Calculated properties

| crystal | symmetry | case | lab value | theory | remark | result |
|---|---|---|---|---|---|---|
| orthorhombic Hg$_{2}$ZnTe$_{3}$ | Immm | - | - | r²SCAN+rVV10 | - | near-Fermi-level density of states (DOS, window half-width ≈ 0.2 eV) 0.506 states/eV per atom |
| cubic CrAl | Fd$\bar{3}$m | (110) biaxial strain, ε = +3% | - | HSE06 | - | computed electronic band gap 0.38 eV |
| rhombohedral SnCdSeTe | R3m | - | - | HSE06 | doubtful: it includes the strain energy of another functional's geometry | E$_{form}$ -0.41 eV/atom |
| monoclinic In$_{2}$Ge$_{2}$O$_{7}$ | - | (100) biaxial strain, ε = -2.4% | unstrained In2Ge2O7 (C2/m): band gap = 4.43 eV | TM | - | computed minimum vertical band gap 2.149 eV |
| orthorhombic Rh$_{3}$Zn | Imm2 | (100) biaxial strain, ε = +1.5% | - | r2SCAN | - | cell parameter a 2.692 angstrom; b 8.751 angstrom; lattice parameter c 4.733 angstrom; mass density 11.14 g/cm^3; average nearest-neighbor distance ⟨d$_{NN}$⟩ 2.655 angstrom; minimum first-shell coordination distance d$_{min}$ of Zn 2.653 angstrom |
| tetragonal Pt$_{2}$Pd$_{8}$MgInGe$_{2}$ | I4/mmm | biaxially strained by +3.6% in the (001) plane, cell otherwise fixed | - | BLYP | - | near-Fermi-level density of states (DOS, window half-width ≈ 0.4 eV) 0.554 states/eV per atom |
| Ta2SnO6 | C2/c | -1.5% biaxial strain in the (010) plane | - | HSE06 | - | cell parameter a 17.02 angstrom; b 4.927 angstrom; lattice parameter c 5.483 angstrom; mass density 8.335 g/cm^3; average nearest-neighbor distance ⟨d$_{NN}$⟩ 1.927 angstrom; minimum first-shell coordination distance d$_{min}$ of O 1.864 angstrom |
| orthorhombic Nb$_{5}$Sb | Cmmm | - | - | HSE06 | - | near-Fermi-level density of states (DOS, window half-width ≈ 0.2 eV) 0.543 states/eV per atom |
| Pb5Si4C3 | Pm | - | - | PBEsol | - | E$_{form}$ 0.71 eV/atom |
| Si2CN4 | Aea2 | +1% uniaxial strain along [010] | - | PBEsol | - | strain-induced change in total energy 1.460 meV/atom; uniaxial stress σ (positive in tension) 3.544 GPa |
| tetragonal NbMnPd$_{6}$ | P4/mmm | - | - | LDA | - | computed electronic band gap 0.00 eV |
| half-Heusler ErNiSb | F-43m | +2% biaxial strain in the (110) plane | unstrained ErNiSb (F-43m): volume = 20.55 Å³/atom (diffraction) | PBEsol | - | V/N 20.9 Å³ per atom |
| trigonal Co$_{6}$NiTi$_{2}$Si$_{2}$ | P3m1 | - | - | r2SCAN | - | near-Fermi-level density of states (DOS, window half-width ≈ 0.4 eV) 0.907 states/eV per atom |
| MoPt3 | Pm-3m | - | - | LDA | - | magnetic moment per atom 0.00 μ_B/atom |
| orthorhombic KBaI$_{2}$Br | Pmmm | 1.5 GPa, Pmmm initial configuration | - | PET-OMat-S (machine-learned potential) | - | V/N 48.0 Å³ per atom |
| rhombohedral BaBi$_{2}$HfO$_{6}$ | R3 | - | - | HSE06 | - | V/N 16.4 Å³ per atom |
| TaW2S2Se4 | P3m1 | at 4 GPa | - | rVV10 | - | near-Fermi-level density of states (DOS, window half-width ≈ 0.2 eV) 0.336 states/eV per atom |
| trigonal Cs$_{6}$OTe$_{2}$ | P$\bar{3}$m1 | P = 0.5 GPa | - | r2SCAN | - | median of the optical transition energies 5.441 eV |
| orthorhombic Ag$_{2}$SnS$_{2}$Te | Imm2 | - | - | HSE06 | - | computed minimum vertical band gap 0.997 eV |
| SrZnBiF | P4/nmm | +1.5% biaxial strain in the (001) plane, other dimensions held | - | r2SCAN | - | strain-induced change in total energy 3.739 meV/atom; average of the two in-plane principal stresses (tension taken as positive) 1.635 GPa |
| rhombohedral Li$_{2}$TaBiSe$_{6}$ | R$\bar{3}$ | - | - | HSE06 | doubtful: it includes the strain energy of another functional's geometry | E$_{form}$ -0.57 eV/atom |
| NbNi5 | F-43m | - | - | r2SCAN | - | E$_{form}$ -0.18 eV/atom |
| Be2SnGePAs3 | P1 | at 0.5 GPa | - | r2SCAN | - | computed minimum vertical band gap 1.236 eV |
| CdTiN2 | P3m1 | on the lattice of ZnTiN2 | - | HSE06 | doubtful | m$_{e}$* 0.79 m₀ |
| tetragonal Ru$_{6}$CoNi$_{3}$ | P4mm | (001) biaxial strain, ε = -3.6% | - | r2SCAN | - | computed electronic band gap 0.00 eV |
| rhombohedral Pb$_{4}$CdS$_{2}$Se$_{3}$ | R$\bar{3}$m | - | - | HSE12s+SOC | - | m$_{e}$* 0.11 m₀ |
| cubic VReFe$_{4}$ | F$\bar{4}$3m | - | - | LDA (VWN) | - | magnetic moment per atom 0.72 μ_B/atom |
| monoclinic Zr$_{2}$Ta$_{2}$C$_{3}$ | C2/m | - | - | r2SCAN | - | E$_{form}$ -0.92 eV/atom |
| tetragonal Ba$_{2}$Ca$_{2}$AsBiS | I4mm | - | - | PBEsol | - | V/N 33.2 Å³ per atom |
| monoclinic ZnWO$_{4}$ | P2/c | - | - | PBEsol | - | computed minimum vertical band gap 2.843 eV |
| tetragonal NiFe | P4$_{2}$/mmc | initial symmetry P42/mmc | - | LDA | - | computed electronic band gap 0.00 eV |
| monoclinic Ag$_{2}$HgSnS$_{2}$Te$_{2}$ | C2 | - | - | TPSS | doubtful: it includes the strain energy of another functional's geometry | E$_{form}$ -0.12 eV/atom |